Simulation summary

CaNi2 [No. 194] by PBE -> volume 15.6 Å³ per atom
V5Sb4 [No. 87], double counting: fixed, kelvin: 600 by PBEsol+DMFT at 600 K with a fixed double counting -> magnetic ions' share of the states at the poorer edge of the gap by DMFT, taken as 0 if there is no gap or a wide band sets it 0.0 %
Ca2Fe2O5 [No. 121] by r2SCAN+U+rVV10 -> volume 12.8 Å³ per atom [measured: Ca2Fe2O5 (Pnma): volume = 12.40 Å³/atom (diffraction)]
CdMnTe2 [R3m] by r2SCAN+rVV10 -> energy of formation -0.52 eV per atom